According to DFT-r2SCAN, Re4B in P6_3/mmc, No. 194 (treated as non-magnetic) has a mean atomic volume of 13 Å³/atom.

At the HSEsol level, MgAl2S4 (magnesium thioaluminate) in Fd-3m, No. 227 shows a calculated electronic band gap of 3.4 eV. Experiment gives MgAl2S4 (Pnma) a band gap of 4.14 eV (single crystal, 300 K, optical energy gap).

At the DFT-HSE06 level, Li3CuS2 in Ibam shows a calculated electronic band gap of 3.1 eV.

According to r2SCAN+U, MnCrWO6 in P4_2nm, No. 102 has an E_f of -2.2 eV/atom.

At the DFT-r2SCAN level, Fe3Ge2B in P6/mmm, No. 191 shows a theoretical density of 7.00 g/cm^3, a decomposition energy ΔEd (compound minus competing phases) of 175 meV/atom, a crystal binding energy relative to isolated atoms of 4.62 eV/atom and a DOS(EF) of 0.21 per eV per atom.

At the DFT-r2SCAN level, Mn2NiCuAs2 in P-4m2, No. 115 shows a theoretical density of 6.79 g/cm^3, a crystal binding energy relative to isolated atoms of 3.75 eV/atom and a DOS(EF) of 0.184 per eV per atom.

At the DFT-HSE06 level, Cu2MgI4 in P-3m1, No. 164 shows a calculated electronic band gap of 3.1 eV.

According to r2SCAN+rVV10, Hg4O2BrF in Cc has a net magnetization of 0.0 Bohr magnetons per atom.

At the DFT-r2SCAN level, NaZnMnI5 in R3 shows an E_f of -0.8 eV/atom.

At the DFT-PBE level, Bi2O3 (bismuth sesquioxide) in R-3m, No. 166 shows a theoretical density of 7.61 g/cm^3, a decomposition energy ΔEd (compound minus competing phases) of 224 meV/atom and a crystal binding energy relative to isolated atoms of 3.85 eV/atom. In the lab, Bi2O3 (monoclinic, P21/c) shows a cohesive energy of 3.573 eV per atom (0 K). In the lab, Bi2O3 (α (bismite), P21/c) shows a density of 9.371 g/cm³ (298 K, X-ray density).

At the DFT-PBE level, SrBiF5 in P6_3/mmc, No. 194 shows a mean atomic volume of 15 Å³/atom.

According to DFT-HSE06, KBaP in F-43m, No. 216 has a calculated direct gap Eg^dir of 2.01 eV.

At the DFT-r2SCAN level, MoSi2-type Zr2Pd in I4/mmm, No. 139 shows a mean atomic volume of 20 Å³/atom. As measured, it has a volume of 19.87 Å³/atom (diffraction).

According to rev-vdW-DF2, RbC8I in Imm2, No. 44 has a theoretical density of 3.11 g/cm^3, a decomposition energy ΔEd (compound minus competing phases) of 56 meV/atom and a DOS(EF) of 0.00 per eV per atom.

According to DFT-HSE06, Li6Mg3Si2 in Pmm2, No. 25 has a mean atomic volume of 18 Å³/atom.

At the DFT-HSE06 level, RbNiCl3 in Pm-3m shows a calculated direct gap Eg^dir of 3.52 eV.

According to r2SCAN+U, FeTcO3 in P-1, No. 2 has a largest site-resolved magnetic moment of 3.35 Bohr magnetons, a saturation magnetization of 0.00 T and an energy advantage of parallel spin alignment over the best alternative arrangement of -132.9 meV per magnetic atom.

At the DFT-HSE06 level, Li2ZrSe2S in Immm shows a net magnetization of 0.0 Bohr magnetons per atom.

At the DFT-r2SCAN level, tetragonal Mo5Si3 in I4/mcm shows an E_f of -0.4 eV/atom. In the lab, it shows a formation enthalpy of -66 kcal/mol (298 K).

At the DFT-r2SCAN level, RaTe2 in C2/c, No. 15 shows an E_f of -1.3 eV/atom.

At the r2SCAN+U level, NaLiUF8 in I-4, No. 82 shows an E_f of -3.3 eV/atom.

At the r2SCAN+U level, Rb5Co2F12 in P4/m, No. 83 shows a mean atomic volume of 17 Å³/atom.

According to DFT-HSE06, LiTaIrGa in F-43m, No. 216 has a calculated electronic band gap of 1.4 eV.

According to DFT-r2SCAN, Li4Sn in Fm-3m, No. 225 has a mean atomic volume of 24 Å³/atom.